DFT results

| compound | symmetry | system | measured | method | remark | result |
|---|---|---|---|---|---|---|
| TiO2 | P63/mmc | - | TiO2 (P42/mnm): volume = 10.40 Å³/atom (diffraction) | MACE-MPA-0 (machine-learned potential) | - | volume 24.9 Å³ per atom |
| monoclinic IrCo2NiSi4 | Pm | Cu incorporated on the Co sublattice (site 1 of 2), 1 in 8 | - | PBEsol | - | cell parameter a 5.268 Å; b 3.186 Å; lattice constant c 5.866 Å; ⟨d⟩ from the doped site to its 6 NNs 2.407 Å; per-atom volume change ΔV/V0 1.157 % |
| trigonal NbWSe3Te | P3m1 | Ta incorporated on the Nb sublattice, 1 in 4 | - | r2SCAN+D3(BJ) | doubtful: the cells may differ in a second way, such as a distortion that only some of them made, so their differences needn't come from the stated change | ⟨d⟩ from the doped site to its 6 NNs 2.579 Å |
| monoclinic Si2GeC | Cm | - | - | PET-MAD-S 1.6 (machine-learned potential) | - | volume 15.0 Å³ per atom |